Calculated properties

| compound | space group | system | functional | calculated band-gap energy [eV] | measured |
|---|---|---|---|---|---|
| MgTe | Fm-3m, no. 225 | starting from the halite prototype | r²SCAN+D3(BJ)-ATM | 1.01 | MgTe (F-43m): band gap = 3.5 eV (quoted in the Experimental column of Table 1) |